{"compound": "monoclinic LiAlP2S6", "space_group": "C2/c, no. 15", "experimental value": "a = 6.783, b = 10.365, c = 11.776 Å (on the paper's own axes)", "method": "HSE06+D3", "unit-cell edge length a [Å]": 6.747, "cell parameter along the b axis [Å]": 10.28, "c-axis length [Å]": 11.96, "density [g cm⁻³]": 2.316, "average nearest-neighbor distance ⟨dNN⟩ [Å]": 2.114, "∠(a, c) of the conventional cell [°]": 95.04}
{"compound": "Zr5Ga2Sb", "space_group": "Fmmm", "method": "r2SCAN", "unit-cell edge length a [Å]": 10.27, "cell parameter along the b axis [Å]": 10.28, "c-axis length [Å]": 12.63}
{"compound": "hexagonal LaCu2Ga3", "space_group": "P6/mmm, no. 191", "system": "Sn incorporated on the Ga sublattice (Sn_Ga), 1 out of 18", "method": "r2SCAN", "unit-cell edge length a [Å]": 5.436, "c-axis length [Å]": 4.094, "average distance from the dopant site to its 8 nearest neighbors [Å]": 2.781, "atomic volume change ΔΩ/Ω0 [%]": 1.580}
{"compound": "Ir3Zn7", "space_group": "C2/m", "method": "r2SCAN", "unit-cell edge length a [Å]": 13.63, "cell parameter along the b axis [Å]": 3.867, "c-axis length [Å]": 5.278, "density [g cm⁻³]": 12.60, "average nearest-neighbor distance ⟨dNN⟩ [Å]": 2.596, "∠(a, c) of the conventional cell [°]": 101.5}
{"compound": "MgMnZn6", "space_group": "Amm2", "method": "PBEsol", "unit-cell edge length a [Å]": 4.074, "cell parameter along the b axis [Å]": 8.286, "c-axis length [Å]": 6.798, "density [g cm⁻³]": 6.824, "average nearest-neighbor distance ⟨dNN⟩ [Å]": 2.571, "min. internuclear distance [Å]": 2.457}
{"compound": "tetragonal Ba8Mg", "space_group": "I4/mmm, no. 139", "method": "r2SCAN", "unit-cell edge length a [Å]": 14.55, "c-axis length [Å]": 5.005}
{"compound": "hexagonal Ba2Ga3Si", "space_group": "P-6m2, no. 187", "system": "Cu incorporated on the Si sublattice (Cu_Si), 1 out of 4", "method": "r2SCAN", "unit-cell edge length a [Å]": 4.351, "c-axis length [Å]": 10.23, "average distance from the dopant site to its 3 nearest neighbors [Å]": 2.433, "atomic volume change ΔΩ/Ω0 [%]": 0.437}
{"compound": "hexagonal GdPt2In", "space_group": "P6_3/mmc, no. 194", "experimental value": "a = 4.551, c = 8.993 Å (X-ray diffraction)", "method": "PBEsol", "unit-cell edge length a [Å]": 4.545, "c-axis length [Å]": 8.942, "density [g cm⁻³]": 13.75, "average nearest-neighbor distance ⟨dNN⟩ [Å]": 2.806, "min. internuclear distance [Å]": 2.744}
{"compound": "cubic WRh7", "space_group": "Fm-3m, no. 225", "method": "r2SCAN", "unit-cell edge length a [Å]": 7.645}
{"compound": "hexagonal Ta9Co2S6", "space_group": "P-62m, no. 189", "method": "r2SCAN", "unit-cell edge length a [Å]": 10.22, "c-axis length [Å]": 3.344}
{"compound": "tetragonal In2GaAl2As5", "space_group": "I-4m2, no. 119", "system": "Hg incorporated on the Al sublattice (Hg_Al), 1 out of 6", "method": "r2SCAN", "unit-cell edge length a [Å]": 4.149, "c-axis length [Å]": 29.39, "average distance from the dopant site to its 4 nearest neighbors [Å]": 2.632, "atomic volume change ΔΩ/Ω0 [%]": 1.353}
{"compound": "orthorhombic CaPtGa2", "space_group": "Cmcm, no. 63", "method": "r2SCAN", "unit-cell edge length a [Å]": 4.253, "cell parameter along the b axis [Å]": 10.24, "c-axis length [Å]": 7.010, "density [g cm⁻³]": 8.146, "average nearest-neighbor distance ⟨dNN⟩ [Å]": 2.667, "min. internuclear distance [Å]": 2.593}
{"compound": "rhombohedral La6Rh2CoAu", "space_group": "R3, no. 146", "method": "r2SCAN", "unit-cell edge length a [Å]": 7.176, "c-axis length [Å]": 19.94}
{"compound": "monoclinic Ni3Ge4", "space_group": "C2/m, no. 12", "method": "r2SCAN", "unit-cell edge length a [Å]": 6.511, "cell parameter along the b axis [Å]": 3.740, "c-axis length [Å]": 8.522, "density [g cm⁻³]": 7.724, "average nearest-neighbor distance ⟨dNN⟩ [Å]": 2.393, "mean Ge–neighbor distance (6 nearest neighbors) [Å]": 2.478}
{"compound": "trigonal ZrP2O6F2", "space_group": "P-3m1, no. 164", "method": "HSE06+D3", "unit-cell edge length a [Å]": 5.443, "c-axis length [Å]": 6.010, "density [g cm⁻³]": 3.092, "average nearest-neighbor distance ⟨dNN⟩ [Å]": 1.560, "mean interlayer d-spacing [Å]": 6.010}
{"compound": "tetragonal W2Ag2CuAl3", "space_group": "P4mm, no. 99", "method": "r2SCAN", "unit-cell edge length a [Å]": 3.801, "c-axis length [Å]": 8.390}
{"compound": "rhombohedral InScO3", "space_group": "R3m, no. 160", "method": "r2SCAN", "unit-cell edge length a [Å]": 3.437, "c-axis length [Å]": 18.94}
{"compound": "Bi2Sb2Te3", "space_group": "R-3m", "method": "r2SCAN", "unit-cell edge length a [Å]": 4.390, "c-axis length [Å]": 43.28}
{"compound": "monoclinic La4RhIn", "space_group": "C2/c, no. 15", "system": "Hg incorporated on the In sublattice (Hg_In), 1 out of 4", "method": "r2SCAN", "unit-cell edge length a [Å]": 9.017, "cell parameter along the b axis [Å]": 14.56, "c-axis length [Å]": 6.275, "average distance from the dopant site to its 10 nearest neighbors [Å]": 3.481, "atomic volume change ΔΩ/Ω0 [%]": -0.585}
{"compound": "Ag2CdGeS4", "space_group": "Pmn21", "experimental value": "density = 4.8334 g/cm³ (orthorhombic, Pmn2_1, X-ray density)", "method": "HSE06", "unit-cell edge length a [Å]": 7.830, "cell parameter along the b axis [Å]": 7.129, "c-axis length [Å]": 6.658, "density [g cm⁻³]": 4.727, "average nearest-neighbor distance ⟨dNN⟩ [Å]": 2.341, "mean Ge–neighbor distance (4 nearest neighbors) [Å]": 2.225}
{"compound": "L12 TiPt3", "space_group": "Pm-3m", "system": "Zr substituting for Pt, 1 in 24", "method": "r2SCAN", "unit-cell edge length a [Å]": 3.938, "average distance from the dopant site to its 12 nearest neighbors [Å]": 2.822, "atomic volume change ΔΩ/Ω0 [%]": 1.297}
{"compound": "cubic diamond (C)", "system": "Be substitutional (Be_C), 1 out of 54", "method": "r2SCAN", "unit-cell edge length a [Å]": 3.579, "average distance from the dopant site to its 4 nearest neighbors [Å]": 1.674, "atomic volume change ΔΩ/Ω0 [%]": 1.341}
{"compound": "tetragonal Sr2SnO4", "space_group": "P4_2/ncm, no. 138", "system": "Bi incorporated on the Sn sublattice (Bi_Sn), 1 out of 4", "method": "PBEsol", "unit-cell edge length a [Å]": 5.890, "c-axis length [Å]": 12.34, "average distance from the dopant site to its 6 nearest neighbors [Å]": 2.183, "atomic volume change ΔΩ/Ω0 [%]": 3.398}
{"compound": "Ru5Ir2Ni3", "space_group": "P3m1", "method": "PBEsol", "unit-cell edge length a [Å]": 2.674, "c-axis length [Å]": 20.64}
{"compound": "TiAl3-type Pd3In", "space_group": "I4/mmm", "system": "W substituting for In, 1 in 8", "method": "r2SCAN", "unit-cell edge length a [Å]": 4.067, "c-axis length [Å]": 7.657, "average distance from the dopant site to its 12 nearest neighbors [Å]": 2.752, "atomic volume change ΔΩ/Ω0 [%]": -0.916}
{"compound": "chalcopyrite ZnSnP2", "system": "Pb incorporated on the Sn sublattice (Pb_Sn), 1 out of 10", "method": "HSE06", "unit-cell edge length a [Å]": 5.677, "c-axis length [Å]": 11.37, "average distance from the dopant site to its 4 nearest neighbors [Å]": 2.588, "atomic volume change ΔΩ/Ω0 [%]": 0.506}
{"compound": "rhombohedral Pd5In", "space_group": "R32, no. 155", "system": "Zn incorporated on the Pd sublattice (Zn_Pd) (next to 2 In and 10 Pd), 1 out of 20", "method": "r2SCAN", "unit-cell edge length a [Å]": 4.829, "c-axis length [Å]": 13.91, "average distance from the dopant site to its 12 nearest neighbors [Å]": 2.784, "atomic volume change ΔΩ/Ω0 [%]": -0.192}
{"compound": "rhombohedral BaMgAgGa", "space_group": "R3m, no. 160", "method": "PBEsol", "unit-cell edge length a [Å]": 4.699, "c-axis length [Å]": 17.18}
{"compound": "monoclinic ScInTe3", "space_group": "Cc, no. 9", "system": "Bi incorporated on the Te sublattice (Bi_Te) (next to 1 In and 2 Sc), 1 out of 18", "method": "r2SCAN+rVV10", "unit-cell edge length a [Å]": 4.281, "cell parameter along the b axis [Å]": 21.57, "c-axis length [Å]": 7.109, "average distance from the dopant site to its 3 nearest neighbors [Å]": 2.921, "atomic volume change ΔΩ/Ω0 [%]": -0.588}
{"compound": "monoclinic ordered Ga0.5Al0.5P", "space_group": "C2, no. 5", "system": "In incorporated on the Al sublattice (In_Al) (site 2 of 3), 1 out of 9", "method": "r2SCAN", "unit-cell edge length a [Å]": 5.487, "cell parameter along the b axis [Å]": 16.47, "c-axis length [Å]": 5.490, "average distance from the dopant site to its 4 nearest neighbors [Å]": 2.508, "atomic volume change ΔΩ/Ω0 [%]": 1.262}
{"compound": "spinel Sc2CdS4", "system": "Sb incorporated on the S sublattice (Sb_S), dopant: Sb, 12.5%", "method": "r2SCAN", "unit-cell edge length a [Å]": 10.95, "average distance from the dopant site to its 4 nearest neighbors [Å]": 2.843, "atomic volume change ΔΩ/Ω0 [%]": 4.471}
{"compound": "Ga3Al3P2As4", "space_group": "Pm", "system": "Cd substituting for Ga (site 1 of 3), 16.7% Cd", "method": "r2SCAN", "unit-cell edge length a [Å]": 5.698, "cell parameter along the b axis [Å]": 3.920, "c-axis length [Å]": 12.00, "average distance from the dopant site to its 4 nearest neighbors [Å]": 2.588, "atomic volume change ΔΩ/Ω0 [%]": 1.667}